DFT results

Ba2LaVO6 (C2/m) | WC | volume 15.0 Å³ per atom
ZnSnO2 (P4/nmm) | DFT-LDA | volume 16.3 Å³ per atom
Zr2TaCo3 (Cm) | WC | magnetic moment 0.16 μB per atom
SiI3 (C2/m), keeping the SiBr3 lattice | SevenNet-l3i5+D3(BJ) (machine-learned potential) (remark: without LO-TO splitting) | highest zone-center phonon 555 cm⁻¹
In6PAs5 (P3m1) | r²SCAN+D3(BJ)-ATM | volume 27.7 Å³ per atom
wurtzite HgS | CHGNet 0.3.0+D3(BJ) (machine-learned potential) (remark: without LO-TO splitting) | highest zone-center phonon 269 cm⁻¹; vs experiment: HgS (P3121): highest zone-centre phonon = 342 cm⁻¹ (Raman and infrared spectroscopy)
rutile GeO2 (P42/mnm), at p = 10 GPa | DFT-LDA | volume 8.9 Å³ per atom; vs experiment: GeO2 (P42/mnm) at ambient pressure: volume = 9.21 Å³/atom (diffraction)
Mn5Se8 (C2/m) | RPBE (remark: doubtful: it includes the strain energy of another functional's geometry) | formation energy -0.30 eV per atom
SnGe2Te3 (P1), P1-type order, 56% pairs of dissimilar atoms | HSE06 hybrid DFT (remark: doubtful: it includes the strain energy of another functional's geometry) | energy relative to the Cm order 5.006 meV/atom
ordered InSe0.5S0.5 (Pmn21), under biaxial strain of -0.8% in the (001) plane | r2SCAN meta-GGA | longest distance from Se to its first shell of neighbours 2.668 Å | strain normal to the (001) plane 0.270 %
WCoCuAl (Pmm2) | EAM (force field) (remark: doubtful: it relaxed to a cell whose proportions differ from the given one's by over 8%; without LO-TO splitting) | highest zone-center phonon 287 cm⁻¹
ordered TiCl1.5I1.5 (Pm), [010] axis strained uniaxially by +2.25% | RPBE | largest spin moment on one atom 0.000 μB
Fe4Co3Pt (P4/mmm) | MACE-MPA-0 (machine-learned potential) | bulk modulus 204 GPa
ordered Sc0.8In0.2N (R-3m) | DFT (PBE) (remark: without LO-TO splitting) | highest zone-center phonon 625 cm⁻¹
LiMnO2 (C2/m), at p = 10 GPa | DFT (PBEsol) | lattice constant a 5.227 Å | lattice constant b 2.767 Å | lattice constant c 5.586 Å | density 4.632 g/cm³ | mean distance to the nearest neighbour 1.935 Å | mean distance from the Mn site to its 4 nearest neighbours 1.901 Å; vs experiment: LiMnO2 (C2/m): a = 5.439, b = 2.809, c = 5.388 Å (neutron powder diffraction, on the paper's own axes); LiMnO2 (orthorhombic, Pmmn) at ambient pressure: density = 4.2 g/cm³
rock-salt TaC (Fm-3m), -3% biaxial strain in the (001) plane | r²SCAN+rVV10 | density of states within about 0.2 eV of the Fermi level 0.283 states/eV per atom | mean Fermi velocity 10.53 10⁵ m/s | energy relative to the unstrained cell 61.94 meV/atom | mean in-plane stress, positive in tension -31.79 GPa